Calculated properties

[hybrid DFT (HSE06)] cubic ordered Sn0.0625Ge0.25Si0.6875 (F-43m): theoretical least direct gap = 0.80 eV, theoretical band gap with spin-orbit coupling = 0.70 eV
[PBE0] monoclinic B2CdO5Sr (C2/c): theoretical least direct gap = 5.84 eV, density = 4.65 g/cm³, energy above competing phases = -6 meV/atom
[hybrid DFT (HSE06)] RbAuCl4 (C2/c): theoretical least direct gap = 3.20 eV, theoretical band gap with spin-orbit coupling = 3.16 eV; vs experiment: optical gap = 2.37 eV (layered ABX4 type, monoclinic, powder absorption spectroscopy)
[hybrid DFT (HSE06)] LiP3H2 (Cc): theoretical least direct gap = 2.96 eV
[hybrid DFT (HSE06)] hexagonal F8K3Ta (P63mc): theoretical least direct gap = 5.80 eV
[r2SCAN+rVV10] tetragonal InLiMg2O4 (I4/mmm): theoretical least direct gap = 4.08 eV
[r2SCANh] triclinic Hf5O37SZr15 (P1): theoretical least direct gap = 1.78 eV, density = 6.86 g/cm³, energy above competing phases = 89 meV/atom
[HSEsol] triclinic Ag8GeHgIn8S7Te7 (P1): theoretical least direct gap = 1.26 eV, density = 5.82 g/cm³, energy above competing phases = 105 meV/atom
[hybrid DFT (HSE06)] delafossite CuO2Rh: theoretical least direct gap = 3.01 eV
[hybrid DFT (HSE06)] hexagonal AgAsBa2S (P63/mmc): theoretical least direct gap = 1.31 eV, theoretical band gap with spin-orbit coupling = 0.94 eV
[hybrid DFT (HSE06)] monoclinic BO3Sc (C2/c): theoretical least direct gap = 6.29 eV, density = 3.65 g/cm³, energy above competing phases = 19 meV/atom; vs experiment: BO3Sc (calcite type, R-3c): density = 3.45 g/cm³
[PBE0] cubic Li2O4W (Fd-3m): theoretical least direct gap = 7.28 eV, theoretical band gap with spin-orbit coupling = 7.24 eV, density = 5.73 g/cm³; vs experiment: Li2O4W (R-3): optical gap = 3.5 eV (indirect allowed Tauc fit, UV-Vis Kubelka-Munk Tauc plot)
[hybrid DFT (HSE06)] triclinic HfO15Pb5Si4 (P1): theoretical least direct gap = 3.39 eV
[hybrid DFT (HSE06)] trigonal B3N3Na2Se4Sn3 (P321): theoretical least direct gap = 0.67 eV
[hybrid DFT (HSE06)] monoclinic B9CaLi (C2/m): theoretical least direct gap = 0.53 eV
[hybrid DFT (HSE06)] tetragonal O14Te12Th13 (P4/nmm): theoretical least direct gap = 0.90 eV